First-principles data

Task: estimate the DFT-PBE result for Fe2CuBe3 [P6_3/mmc, hexagonal].
Answer: V/N 9.5 Å3/atom

Q: What does DFT (r2SCAN) give for Co2Ni2Be3P [P-4m2, tetragonal]?
A: The V/N is 9.1 Å3/atom.

Task: estimate the DFT (r2SCAN) result for YBCS [Immm].
Answer: V/N 14.0 Å3/atom

Task: estimate the DFT-PBE result for Pb2InBr5 [I4/mcm, tetragonal].
Answer: V/N 33.2 Å3/atom

Q: What does DFT (r2SCAN) give for Li3Mn3CN2 [P4/nmm, tetragonal]?
A: The V/N is 10.2 Å3/atom.

Task: estimate the DFT-PBE result for Sc2OsB2 [P4/mbm, tetragonal].
Answer: V/N 12.8 Å3/atom

Q: What does r2SCAN+U give for PbMnTeO6 [P312, trigonal]?
A: The V/N is 13.6 Å3/atom.

Task: estimate the DFT (r2SCAN) result for Mn3As [Pm-3n].
Answer: V/N 14.2 Å3/atom

Q: What does r2SCAN+rVV10 give for LuHgAsTe [P3m1]?
A: The V/N is 27.8 Å3/atom.

Task: estimate the DFT (r2SCAN) result for ScIrGa2 [Cmcm, orthorhombic].
Answer: V/N 16.7 Å3/atom

Task: estimate the DFT-PBE result for Tb3Ni3Ga2 [Cmcm, orthorhombic].
Answer: V/N 18.9 Å3/atom

Task: estimate the DFT (r2SCAN) result for TlFe(SeO4)2 [P-3].
Answer: V/N 15.4 Å3/atom

Q: What does DFT (r2SCAN) give for ThPtGe [I4_1md, tetragonal]?
A: The V/N is 22.1 Å3/atom.

Task: estimate the r2SCANh result for AgCdBS3 [C222_1, orthorhombic].
Answer: V/N 18.9 Å3/atom

Task: estimate the DFT (r2SCAN) result for Cs2Cu4ClF11 [P2/c, monoclinic].
Answer: V/N 15.6 Å3/atom

Q: What does DFT (r2SCAN) give for Mo3Co2Be18 [Fd-3m]?
A: The V/N is 9.4 Å3/atom.

As measured, CaLu2O4 (Pnma) has a volume of 13.29 Å³/atom (diffraction).
Q: What does DFT (r2SCAN) give for CaLu2O4 [Pnma, orthorhombic]?
A: The V/N is 13.1 Å3/atom.

Task: estimate the r2SCAN+U+rVV10 result for NaNiWCl6 [P2221].
Answer: V/N 23.9 Å3/atom

Task: estimate the DFT (r2SCAN) result for Na2MnH2O [R3m].
Answer: V/N 12.4 Å3/atom

Q: What does DFT (r2SCAN) give for Mn6PdAu2 [Fmmm, orthorhombic]?
A: The V/N is 15.4 Å3/atom.

Task: estimate the r2SCAN+D4 result for SiOS [Cmc21].
Answer: V/N 18.3 Å3/atom

Q: What does r2SCAN+rVV10 give for BaCdTe2 [I4/mcm, tetragonal]?
A: The V/N is 33.1 Å3/atom.

Task: estimate the DFT (r2SCAN) result for La3Ge [Cmcm, orthorhombic].
Answer: V/N 32.8 Å3/atom

Q: What does DFT (r2SCAN) give for MnCl2 [I-42d, tetragonal]?
A: The V/N is 27.7 Å3/atom.

Q: What does DFT (r2SCAN) give for Cs2Na(BF4)F2 [Pc]?
A: The V/N is 17.3 Å3/atom.

Q: What does DFT (r2SCAN) give for Ba2TiGe2 [Ibam, orthorhombic]?
A: The V/N is 32.5 Å3/atom.

Task: estimate the r2SCAN+rVV10 result for ZnICl [Pmm2, orthorhombic].
Answer: V/N 29.8 Å3/atom

As measured, CsVCl3 (P63/mmc) has a volume of 27.28 Å³/atom (diffraction).
Q: What does r2SCAN+rVV10 give for CsVCl3 [P6_3/mmc, hexagonal]?
A: The V/N is 26.5 Å3/atom.

Q: What does DFT (r2SCAN) give for K9Au [P6_3/m, hexagonal]?
A: The V/N is 72.2 Å3/atom.

Task: estimate the DFT (r2SCAN) result for Ni15Al4Sn [P4/mmm, tetragonal].
Answer: V/N 11.3 Å3/atom

Q: What does DFT (r2SCAN) give for LiNO3 [R-3c, rhombohedral]?
A: The V/N is 9.4 Å3/atom.

Task: estimate the DFT (r2SCAN) result for MgGe(BO3)2 [P-31c, trigonal].
Answer: V/N 8.8 Å3/atom